Simulation summary

| compound | symmetry | theory | threshold energy for strong absorption (10 per micrometer) [eV] | reflectance at 589 nm [%] | refractive index n (λ = 589 nm) | 589 nm extinction coefficient | refractive index n (λ = 193 nm) | 193 nm extinction coefficient | measured |
|---|---|---|---|---|---|---|---|---|---|
| LiAg2VS3Se | Cm, no. 8 | HSE06 hybrid DFT | 2.676 | 19.75 | 2.595 | 0.104 | 1.572 | 0.738 | - |
| zinc diphosphide | Pna2_1, no. 33 | TASK | 3.128 | 25.96 | 3.077 | 0.000 | 2.505 | 2.370 | ZnP2 (P41212): refractive index 3.28 (single crystal, at 632.8 nm, in the basal plane, 293 K) |
| ScInW2O8 | P-3m1, no. 164 | DFT (PBEsol) | 4.096 | 13.92 | 2.190 | 0.000 | 1.842 | 1.274 | - |
| cadmium pyrotantalate | C2/m, no. 12 | r2SCAN meta-GGA | 4.533 | 11.11 | 2.000 | 0.000 | 2.240 | 0.719 | - |
| Ca2CdO3 | P-3m1, no. 164 | r2SCAN meta-GGA | 4.096 | 11.85 | 2.050 | 0.000 | 2.124 | 0.836 | - |
| Al3Ga3N5P | P1, no. 1 | r2SCAN meta-GGA | 4.116 | 18.85 | 2.534 | 0.001 | 2.863 | 1.476 | - |
| Mg2AsP7 | P1, no. 1 | r2SCANh | 2.752 | 29.77 | 3.396 | 0.127 | 2.521 | 2.584 | - |
| Mg2AgGaS4 | Fmm2, no. 42 | r2SCAN meta-GGA | 3.656 | 16.51 | 2.369 | 0.000 | 2.724 | 1.219 | - |
| Hg2Be3Se3Te2 | Cm, no. 8 | HSE06 hybrid DFT | 2.626 | 26.49 | 3.104 | 0.214 | 2.535 | 2.031 | - |
| HfSSe | P2_1/m, no. 11 | r2SCAN+D3(BJ) | 2.004 | 38.52 | 4.125 | 0.758 | 2.387 | 1.821 | - |
| Ca4BiTe2Br | Cccm, no. 66 | r2SCAN meta-GGA | 2.284 | 26.21 | 3.069 | 0.280 | 1.553 | 1.844 | - |
| Na2TiF6 | P-31m | r2SCAN meta-GGA | 5.469 | 4.673 | 1.552 | 0.000 | 1.239 | 1.260 | Na2TiF6 (hexagonal, P321): refractive index 1.419 (at 589 nm, in the basal plane) |